First-principles data

Compound & Symmetry & Case & Theory & Remark & Result & observed \\
\hline
Be2Mg3Se2Te3 & R3m & -1% equibiaxial strain in (0001) & DFT-PBEsol & - & hole mass (harmonic mean over directions) 0.433 m_e; energy relative to the unstrained cell 1.429 meV/atom; mean in-plane stress, positive in tension -0.868 GPa & - \\
Tm2PdPtAs2 & P-4m2 & - & PET-OMat-S (machine-learned potential) & - & lowest optical phonon at the zone centre (negative if imaginary) 66.84 cm⁻¹ & - \\
MgMn4Se2Te3 & I-4m2 & spins ferromagnetic & hybrid DFT (HSE06) & - & largest spin moment on one atom 4.550 μB & - \\
intermetallic CrMnCo4Al2 & P4/mmm & - & SevenNet-l3i5 (machine-learned potential) & - & formation energy -0.4 eV/atom & - \\
intermetallic PtAg3 & I4/mmm & - & WC & - & density of states within about 0.2 eV of the Fermi level 0.293 states/eV per atom; mean Fermi velocity 9.307 10⁵ m/s & - \\
Pb5STe2Se2 & Imm2 & - & hybrid DFT (HSE06) & - & calculated smallest direct gap 0.775 eV & - \\
CaSF & C2/m & - & DFT-PBEsol & - & elastic Debye temperature 324.4 K & - \\
hafnium ruthenium palladium phosphide (Hf2RuPdP2) & Ama2 & - & r2SCAN-L & doubtful: it includes the strain energy of another functional's geometry & energy relative to the I-42d order 4.776 meV/atom & - \\
hafnium titanium chromium nitride (HfTi2Cr2N5) & R-3m & - & DFT (r2SCAN) & not the ground state & volume 10 Å³/atom & - \\
Zn5S2SeTe2 & Cm & - & PET-OMAD-S (machine-learned potential) & - & volume 23 Å³/atom & - \\
delafossite silver aluminate & R-3m & ε_[1-100] = -1.6%, uniaxial & SOGGA11 & - & calculated band gap 1.5 eV & unstrained AgAlO2 (3-layer polytype, R-3m): band gap 3.2 eV (powder, diffuse reflectance) \\
scandium iridium oxide (Sc3IrO6) & R-3 & -1% equibiaxial strain in (0001) & DFT (r2SCAN) & doubtful & hole mass (harmonic mean over directions) 2.444 m_e & - \\
InGa3Te4 & R3m & - & HSE06+D3 & - & calculated smallest direct gap 1.025 eV & - \\
YPtSn & F-43m & - & DFT (LDA) & - & elastic constant C44 30.08 GPa; Poisson's ratio (Hill average) 0.353; longitudinal speed of sound in a polycrystal 4.062 km/s; transverse speed of sound in a polycrystal 1.938 km/s; elastic Debye temperature 228.1 K & - \\
intermetallic Cr4Al3 & I4/mmm & -0.8% equibiaxial strain in (001) & DFT-PBEsol & - & density of states within about 0.2 eV of the Fermi level 0.514 states/eV per atom; spin polarisation near the Fermi level -6.27 %; largest spin moment on one atom 0.770 μB; energy relative to the unstrained cell 1.707 meV/atom; mean in-plane stress, positive in tension -2.497 GPa & - \\
InBiSb2S3Te3 & Cm & Cm-type order, 67% pairs of dissimilar atoms & rev-vdW-DF2 & - & onset of strong absorption (10 per μm) 0.762 eV; reflectance at 589 nm 58.92 %; refractive index at 589 nm 4.522; extinction coefficient at 589 nm 3.680; refractive index at 193 nm 1.290; extinction coefficient at 193 nm 1.511 & - \\
intermetallic FeZn6 & Fm-3m & +2% equibiaxial strain in (111) & PBEsol+DMFT & - & largest lasting moment of a d shell in the paramagnet 0.514 μB; largest instantaneous moment of a d shell 1.751 μB; mass enhancement of the quasiparticles 1.423 & - \\
AuPTe & Cm & ε_[010] = +1.2%, uniaxial & hybrid DFT (HSE06) & - & density of states within about 0.2 eV of the Fermi level 0.211 states/eV per atom & - \\
sodium cadmium zinc fluoride (Na2CdZnF6) & Fm-3m & - & hybrid DFT (HSE06) & - & volume 15 Å³/atom & - \\
BaB2PbO6 & R-3 & - & N12 & - & formation energy -2.2 eV/atom & - \\
GaAl4P2As3 & R3m & - & SevenNet-l3i5 (machine-learned potential) & without LO-TO splitting & highest zone-center phonon 402 cm-1 & - \\
Ruddlesden-Popper Ba2SnO4 & I4/mmm & +4.5% shear strain between [110] and [001] & DFT-PBEsol & - & calculated smallest direct gap 3.102 eV & - \\
NiAs-type MgTe & P63/mmc & +0.5% uniaxial strain along [1-100] & GLLB-SC & - & hole mass (harmonic mean over directions) 0.364 m_e & - \\
C20H16Br2 & P-1 & - & rVV10 & doubtful & electron effective mass 1.55 m_e & - \\
intermetallic Cu3Ag6In2 & C2/m & - & r2SCAN+rVV10 & - & calculated band gap 0.0 eV & - \\
C3Se8 & P-1 & - & M05 & - & calculated smallest direct gap 2.993 eV & - \\
PdSiP2 & Ima2 & - & SG4 & - & calculated band gap 0.0 eV & - \\
vanadium cobalt germanide (VCoGe) & F-43m & - & rMS-RPBEl & - & volume 14 Å³/atom & - \\
intermetallic CsKInBi & R3m & at a pressure of 0.5 GPa & BLYP & - & electron effective mass 0.53 m_e & - \\
intermetallic PdAuAg2Sn6 & P2 & ε_[100] = +0.8%, uniaxial & DFT-PBEsol & - & volume 23 Å³/atom & - \\
CuAlF4 & P-43m & at 4 GPa & GW (G₀W₀@LDA) & - & calculated band gap 4.1 eV & - \\
Mg2Cd2S3Se & Cmm2 & - & B1WC & - & volume 24 Å³/atom & - \\